First-principles data

PBEsol+U gives the Ni(Ti) defect in ordered SrZr0.5Ti0.5O3 (I4/m) (1 out of 4) a calculated largest gap near E_F of 1.305 eV and a calculated E_LUMO − E_HOMO of 0.772 eV.
GGA-PBEsol gives the Zn(Al) defect in ordered Ga0.5Al0.5P0.5As0.5 (Pmm2) (dopant: Zn, 25%) a calculated largest gap near E_F of 0.857 eV and a calculated E_LUMO − E_HOMO of 0.000 eV.
vdW-DF-cx predicts that the neutral V(Se) defect (site 2 of 3) in ordered InSe0.75S0.25 (P3m1) (32-atom supercell) has a calculated largest gap near E_F of 0.402 eV and a calculated E_LUMO − E_HOMO of 0.402 eV.
r²SCAN gives the neutral Zn(Mg) defect in MgZn2O3 (P63mc) (48-atom supercell) a calculated largest gap near E_F of 1.814 eV and a calculated E_LUMO − E_HOMO of 1.814 eV. As measured, MgZn2O3 (alloy, P63mc) has a band gap of 3.99 eV (film, optical transmission).
HSE06@PBE gives a neutral Al-on-Ga antisite in GaAl3P2Sb2 (P-4m2) (32-atom cell) a calculated largest gap near E_F of 1.482 eV and a calculated E_LUMO − E_HOMO of 1.482 eV.
r²SCAN predicts that the neutral Zr(Hf) defect (8-fold site) in ordered Hf0.75Zr0.25O2 (I-42m) (24-atom supercell) has a calculated largest gap near E_F of 4.927 eV and a calculated E_LUMO − E_HOMO of 4.927 eV.
HSE06+D3(BJ) gives the Pb(Al) defect in ordered CuIn0.5Al0.5O2 (P-3m1) (1 out of 4) (remark: doubtful: the moment doesn't fit the electron count, so bands are partly filled on this k-mesh) a calculated largest gap near E_F of 0.242 eV, a calculated E_LUMO − E_HOMO of 0.000 eV, a net spin magnetization integrated over the cell of 0.772 Bohr magnetons and a maximum spin magnetic moment on a single atom of 0.201 Bohr magnetons.
r2SCAN+D3(BJ) predicts that the Cl(Se) defect in selenium (Se) (P3121) (dopant: Cl, 11.1%) has a calculated largest gap near E_F of 0.210 eV and a calculated E_LUMO − E_HOMO of 0.000 eV. As measured, undoped Se (hexagonal, P3121) has a band gap of 1.74 eV (300 K, direct).
PBE0@PBE predicts that ordered Rb0.5Na0.5H (P4/mmm) has a calculated largest gap near E_F of 3.676 eV and a calculated E_LUMO − E_HOMO of 3.676 eV.
r²SCAN predicts that the F(O) defect (site 3 of 3) in tantalum pentoxide (Ta2O5) (Cmmm) (doped at 1 in 20, biaxially strained by +1.5% in the (001) plane) has a calculated largest gap near E_F of 2.813 eV and a calculated E_LUMO − E_HOMO of 0.000 eV. Experimentally, undoped Ta2O5 (phase not stated) has a band gap of 3.9 eV.
r2SCAN+rVV10 predicts that yttrium niobate (YNbO4) (P2/c) has a calculated largest gap near E_F of 3.836 eV and a calculated E_LUMO − E_HOMO of 3.836 eV. As measured, YNbO4 (C2/c) has an optical gap of 4.3 eV (luminescence excitation spectrum).
r²SCAN predicts that Cu3TeS3Cl (R3m) has a calculated largest gap near E_F of 1.036 eV and a calculated E_LUMO − E_HOMO of 1.036 eV.
DFT-LDA gives a neutral Ga-on-Al antisite (site 1 of 2) in Ga2AlAs3 (P1) (24-atom cell) a calculated largest gap near E_F of 0.455 eV and a calculated E_LUMO − E_HOMO of 0.455 eV.
GGA-PBE predicts that the Sb(Mo) defect in MoSTe (P63mc) (1 out of 8) has a calculated largest gap near E_F of 0.240 eV and a calculated E_LUMO − E_HOMO of 0.000 eV.
PBE+D3 gives the B(C) defect (site 1 of 5) in ordered Sn0.2Si0.8C (P3m1) (dopant: B, 5%) a calculated largest gap near E_F of 1.110 eV and a calculated E_LUMO − E_HOMO of 0.000 eV.
HSEsol predicts that the In(Li) defect (next to 4 Bi and 4 Li) in cubic lithium bismuthide (dopant: In, 2.08%) has a calculated largest gap near E_F of 0.378 eV, a net spin magnetization integrated over the cell of 0.000 Bohr magnetons and a maximum spin magnetic moment on a single atom of 0.000 Bohr magnetons. In the lab, undoped Li3Bi (Fm-3m) shows a band gap of 0.7 eV (thermal gap).
HSE gives the Cd(Tl) defect in thallium iodide (TlI) (I4/mmm) (doped at 1 in 16, biaxially strained by +1% in the (001) plane) a calculated largest gap near E_F of 0.991 eV, a calculated E_LUMO − E_HOMO of 0.542 eV, a net spin magnetization integrated over the cell of 1 Bohr magnetons and a maximum spin magnetic moment on a single atom of 0.353 Bohr magnetons. In experiments on undoped TlI (Cmcm), the band gap is 2.8 eV.
rev-vdW-DF2 predicts that GeBiSb3Te7 (P3m1) has a calculated largest gap near E_F of 0.205 eV.
rSCAN gives the Ga(Zn) defect (site 5 of 6) in Zn3SeTe2 (P3m1) (dopant: Ga, 16.7%) a calculated largest gap near E_F of 0.626 eV and a calculated E_LUMO − E_HOMO of 0.000 eV.
mBJ gives the Sb(Ge) defect in Bi2GeO5 (Cmc21) (1 out of 4) a calculated largest gap near E_F of 1.359 eV and a calculated E_LUMO − E_HOMO of 1.270 eV. In the lab, Bi2GeO5 (orthorhombic, Cmc21) shows an optical gap of 3.35 eV (powder, nanostructure, from absorption edge near 370 nm, nanosheet microflowers, UV-vis diffuse reflectance).
mBJ gives the B(Be) defect in BeTeO4 (I-4) (1 out of 5) a calculated largest gap near E_F of 4.554 eV and a calculated E_LUMO − E_HOMO of 0.000 eV.
GGA-PBE gives LaBeSbO (P4/nmm) a calculated largest gap near E_F of 0.501 eV and a calculated E_LUMO − E_HOMO of 0.501 eV.
GFN1-xTB (tight binding) gives the B(Si) defect (site 3 of 6) in ordered Si0.5Ge0.5 (P3m1) (1 out of 18) a calculated largest gap near E_F of 0.264 eV and a calculated E_LUMO − E_HOMO of 0.000 eV. In the lab, Si0.5Ge0.5 (alloy, amorphous) shows an optical gap of 1.43 eV (film, hydrogenated a-Si,Ge:H, about 50 at.% Ge, magnetron sputtered, Tauc plot).
r2SCAN0 predicts that a neutral C-on-Si antisite (site 2 of 2) in SnSi2C3 (P3m1) (54-atom cell) has a calculated largest gap near E_F of 2.337 eV and a calculated E_LUMO − E_HOMO of 2.337 eV.
DFT-LDA gives ordered W0.5Mo0.5STe (P3m1) a calculated largest gap near E_F of 0.325 eV and a calculated E_LUMO − E_HOMO of 0.325 eV.
HSE predicts that the Pb(Sr) defect (site 3 of 3) in Sr5CdO6 (Pmmm) (1 out of 10) has a calculated largest gap near E_F of 2.722 eV and a calculated E_LUMO − E_HOMO of 2.722 eV.
GGA-PBE predicts that Mg3SeTe2 (P63mc) has a calculated largest gap near E_F of 1.880 eV and a calculated E_LUMO − E_HOMO of 1.880 eV.
HSE06@PBE predicts that tin disulfide (SnS2) (I-42d) has a calculated largest gap near E_F of 2.852 eV and a calculated E_LUMO − E_HOMO of 2.852 eV. In experiments on SnS2 (2H, P-3m1), the band gap is 2.2 eV (indirect).
HSE gives Cl substituting for N in Al6C3N2 (R-3m) (1 in 6) (remark: doubtful) a calculated largest gap near E_F of 1.304 eV, a net spin magnetization integrated over the cell of 0.444 Bohr magnetons and a maximum spin magnetic moment on a single atom of 0.008 Bohr magnetons.
GFN1-xTB (tight binding) predicts that rutile titanium dioxide has a calculated largest gap near E_F of 1.491 eV and a calculated E_LUMO − E_HOMO of 1.491 eV. Experiment gives it a band gap of 3.02 eV (rutile, direct).
HSE gives Mg2Hg2SeTe3 (Pmm2) a calculated largest gap near E_F of 1.162 eV and a calculated E_LUMO − E_HOMO of 1.162 eV.
vdW-DF-cx gives nickel oxide (NiO) (R-3m) a calculated largest gap near E_F of 0.719 eV and a calculated E_LUMO − E_HOMO of 0.719 eV. Measurements on it find a band gap of 4.0 eV (powder, O K-edge x-ray emission and absorption).